How well do first-principles methods describe Ba3P4 (Fdd2)?

### Volume
| source | value | notes |
|---|---|---|
| expt. | 29.74 Å³/atom | diffraction |
| GGA-PBEsol | 28.86 Å³/atom | calculated |
| r²SCAN | 30.4 Å³/atom | calculated |
| CHGNet 0.3.0 (machine-learned potential) | 31.18 Å³/atom | calculated |
| PET-OMAD-S+D3(BJ) (machine-learned potential) | 27.56 Å³/atom | calculated |
| GGA-PBE | 30.45 Å³/atom | calculated |
| r2SCAN+rVV10 | 29.82 Å³/atom | calculated |